First-principles data

| crystal | symmetry | functional | cell volume per atom [Å^3/atom] | experimental value |
|---|---|---|---|---|
| Al5As6In | P31m | HISS | 23.4 | - |
| CsNa2S4Ta | I-42m | PBEsol | 28.7 | - |
| Hf5Se8 | C2/m | MACE-MPA-0 (machine-learned potential) | 23.7 | - |
| HfO5Y2 | Cmcm | PBEsol | 15.2 | - |
| SrPo | Fm-3m | r2SCAN+D3(BJ)-ATM | 39.6 | volume = 39.23 Å³/atom (diffraction) |
| AsC2PTiV3 | Cm | r2SCAN | 11.7 | - |
| Al5NiPt3 | P3m1 | PET-OMat-S (machine-learned potential) | 17.1 | - |
| NiSi2P3 | Imm2 | r2SCAN | 17.1 | - |